Simulation summary

trigonal Ga$_{6}$N$_{2}$P$_{3}$As (P3m1, no. 156); MACE-MPA-0 (machine-learned potential); volume: 18.1 Å³ per atom
BaLa2SnO6 (R3); DFT-PBEsol; volume: 16.6 Å³ per atom
C40 TaSi$_{2}$; optB88-vdW; volume: 14.8 Å³ per atom [experimental value: volume = 14.47 Å³/atom (diffraction)]
Sc4Sb3S (Cmmm); hybrid DFT (HSE06); volume: 23.3 Å³ per atom
cubic LiZrIrSn (F-43m, no. 216); r2SCAN+D3(BJ); volume: 16.6 Å³ per atom
orthorhombic V$_{2}$Al (Cmcm, no. 63), +2% biaxial strain in the (010) plane; DFT-PBEsol; volume: 13.8 Å³ per atom
Sr5SeS3Te (Cm); PET-MAD-S 1.6 (machine-learned potential); volume: 30.1 Å³ per atom
ZnAu2Sn (Fm-3m); WC; volume: 18.6 Å³ per atom